Calculated properties

crystal, symmetry, case, expt., method, remark, result
tetragonal YNbO4, I41/a, +1% biaxial strain in the (001) plane, unstrained YNbO4 (C2/c): band gap = 4.4 eV (transmittance), DFT-r2SCAN, -, calculated energy gap 4.30 eV
MnFePtNi5, P4/mmm, -, -, DFT-PBEsol, -, formation energy per atom -0.12 eV atom⁻¹
rhombohedral Rh4Fe, No. 166, -, -, PET-OMat-S (machine-learned potential), -, average volume per atom 13.7 Å³/atom
cubic Hf4GaO8, No. 216, under biaxial strain of -1.5% in the (001) plane, -, HSE03, "doubtful: the cells may be in different spin or electronic states, so their differences needn't come from the stated change", average volume per atom 15.0 Å³/atom